Task: estimate the HSE06 result for cubic BTO (+3% biaxial strain in the (110) plane, other dimensions held).
Answer: computed band-gap energy 2.77 eV
In the lab, unstrained BaTiO3 (Pm-3m) shows a band gap of 3.41 eV (thermal gap from high-temperature equilibrium conductivity (above 600 C), conductivity minimum vs PO2).

Q: What does SCAN give for KInSn (F-43m)?
A: The mean atomic volume is 33.4 Å³ per atom.

Task: estimate the rev-vdW-DF2 result for SbB2N3 (P-6m2) (on the lattice of AlB2N3) (remark: doubtful).
Answer: DOS within ~0.4 eV of EF 0.251 states/eV per atom

Q: What does PBEsol give for CdZn3S4 (Pm) (-2.4% biaxial strain in the (100) plane)?
A: The minimum optical phonon frequency ω_min at the Γ point (imaginary modes negative) is 47.50 cm⁻¹, the direction-averaged optical dielectric constant is 6.131 and the mean long-wavelength refractive index is 2.476.

Q: What does SevenNet-0 (machine-learned potential) give for Al3Co2Mn3 (P-6m2)?
A: The mean atomic volume is 13.4 Å³ per atom.

Q: What does PBEsol give for PbFCl (P63/mmc) (-1% uniaxial strain along [0001]) (remark: doubtful)?
A: The CBM effective mass is 0.59 mₑ.

Task: estimate the PBE result for Nb2AgLiO6 (R3) (+1.2% biaxial strain in the (0001) plane).
Answer: E_strained − E_unstrained 2.827 meV/atom and half-trace of the in-plane stress tensor (compression negative) 3.157 GPa

Q: What does PBEsol give for Zn2AsF (R3m)?
A: The mean atomic volume is 16.2 Å³ per atom.

Q: What does PBE give for AlCu2Ni (Cmmm) (-1.5% biaxial strain in the (010) plane)?
A: The mean atomic volume is 12.2 Å³ per atom.

Task: estimate the PBEsol result for Zn3CdS3Se (P3m1).
Answer: formation enthalpy -0.70 eV per atom

Task: estimate the PET-MAD-S 1.6 (machine-learned potential) result for TaHfC2 (P2/m) (P2/m order).
Answer: mean atomic volume 11.7 Å³ per atom

Q: What does r2SCAN give for Ga3Au (Pm-3n) (at 2.5 GPa) (remark: doubtful)?
A: The DOS within ~0.2 eV of EF is 0.374 states/eV per atom.

Q: What does HSE06@PBE give for h-boron nitride (P63/mmc) (+1.6% uniaxial strain along [11-20])?
A: The computed band-gap energy is 4.74 eV.
As measured, unstrained BN (hexagonal, P63/mmc) has a band gap of 6.0 eV.

Task: estimate the PBEsol+D3(BJ) result for ferroelectric sodium nitrite (remark: doubtful: it includes the strain energy of another functional's geometry).
Answer: formation enthalpy -0.99 eV per atom
Experiment gives it a formation enthalpy of -85 kcal/mol (single crystal, 298 K).

Q: What does PBE give for Al3Zr2C4 (P63/mmc) (-2% biaxial strain in the (11-20) plane)?
A: The strain component in the direction normal to (11-20) is 1.089 %.

Q: What does optB88-vdW give for Se (C2/m)?
A: The mean atomic volume is 24.5 Å³ per atom.
As measured, Se (P21/c) has a volume of 29.25 Å³/atom (150 K, diffraction).